GaRhZr (P-62m) | SevenNet-l3i5 (machine-learned potential) | mean atomic volume: 17.2 Å³ per atom
CoNb4NiW2 (R-3m) | r²SCAN | mean atomic volume: 15.9 Å³ per atom
B2Co3V (P6/mmm) | optB88-vdW | mean atomic volume: 9.5 Å³ per atom
PbSi2SnTi4 (P2/m) | HSE | mean atomic volume: 18.7 Å³ per atom
BeSeTeZn (Pmm2), -2% biaxial strain in the (010) plane | GGA-PBEsol | mean atomic volume: 21.5 Å³ per atom
C6H4F8N2O6 (P-1) | HSE06+D3 | mean atomic volume: 10.8 Å³ per atom [expt.: volume = 11.69 Å³/atom (293 K, diffraction)]
S4Sn3Te4Ti (C2), +0.75% biaxial strain in the (100) plane | r²SCAN | mean atomic volume: 28.2 Å³ per atom
URe2 (Cmcm) | PET-OMat-S (machine-learned potential) | mean atomic volume: 18.2 Å³ per atom [expt.: volume = 18.12 Å³/atom (diffraction)]